Calculated properties

Within r2SCAN+D3(BJ), Te4Sb3AsI4 (Cm) is found to have a V/N of 36.4 Å^3/atom.

Within r²SCAN, intermetallic TaPd3 (#59) (in the TaNi3 lattice) is found to have a density of states within about 0.2 eV of the Fermi energy of 0.391 states/eV per atom.

Within r²SCAN, intermetallic CaAg3Ga (#107) is found to have a theoretical Eg of 0.00 eV.

Within PET-OMat-S (machine-learned potential), As3 Ga1 In3 P1 (#160) is found to have an average lattice thermal conductivity at 300 K of 11.85 W/mK, a κL perpendicular to c at 300 K of 12.33 W/mK and a directionally averaged lattice thermal conductivity at 300 K without isotope scattering of 11.88 W/mK.

chalcopyrite CuInSe2 (I-42d) was studied in PBEsol (remark: without LO-TO splitting), where its highest phonon wavenumber at q = 0 (without LO–TO splitting) equals 211 cm^-1. Measurements on it find a highest zone-centre phonon of 212 cm⁻¹ (unpolarised far-infrared reflectivity).

Within r²SCAN, Zr2ZnSi (P4/mmm) is found to have a volumetric mass density of 6.371 g/cc, an average nearest-neighbour interatomic distance of 2.880 Å, an a of 3.010 Å, a c-axis lattice parameter of 7.937 Å and a mean Si-site bond distance (CN = 12) of 2.903 Å.

Within AM05, the molybdenum ruthenium silicide MoRu5Si4 (#123) is found to have a V/N of 12.6 Å^3/atom.

Within SevenNet-l3i5 (machine-learned potential), intermetallic SrNiAuCd (#160) (+4.5% biaxial strain in (11-20), no Poisson relaxation) is found to have a lowest optical phonon frequency at Γ (imaginary shown as negative) of 56.76 cm^-1.

Ag1 F6 Ge1 Tl1 (#149) (-4.5% biaxial strain in (0001), no Poisson relaxation) was studied in r²SCAN, where its average nearest-neighbour interatomic distance equals 1.956 Å, its d_min(Ge–first shell) equals 1.797 Å and its distance from germanium to the furthest atom in its first coordination sphere equals 1.797 Å.

Within PET-OMAD-S (machine-learned potential), intermetallic BaAu2 (#191) (remark: without LO-TO splitting) is found to have a highest phonon wavenumber at q = 0 (without LO–TO splitting) of 113 cm^-1.

the rubidium rhodium fluoride Rb3RhF6 (#148) was studied in r²SCAN, where its single-crystal elastic constant C11 equals 54.98 GPa, its single-crystal elastic constant C12 equals 35.24 GPa, its single-crystal elastic constant C13 equals 25.70 GPa, its single-crystal elastic constant C33 equals 44.98 GPa, its single-crystal elastic constant C44 equals 8.09 GPa and its frequency of the highest optical mode at Γ in the computed cell equals 533.0 cm^-1.

Al3 As1 In1 P3 (#38) (under 1 GPa) was studied in HSE06, where its theoretical Eg equals 1.56 eV.

BaZnGaSn2 (I-4m2) was studied in PET-MAD-S 1.6 (machine-learned potential), where its V/N equals 26.9 Å^3/atom.

the francium gallium oxide FrGaO2 (#122) ((001) plane strained biaxially by -2.4%) was studied in r2SCAN+D3(BJ)-ATM, where its V/N equals 18.1 Å^3/atom.

Within SevenNet-l3i5 (machine-learned potential), Ag1 Cl3 F3 Sn1 Tl1 (#1) is found to have a bulk modulus K of 10 GPa.

intermetallic Hf2Pd3Ag (#99) (ε_[001] = -0.5%, uniaxial) was studied in r²SCAN, where its ⟨ε⊥⟩ equals 0.156 %.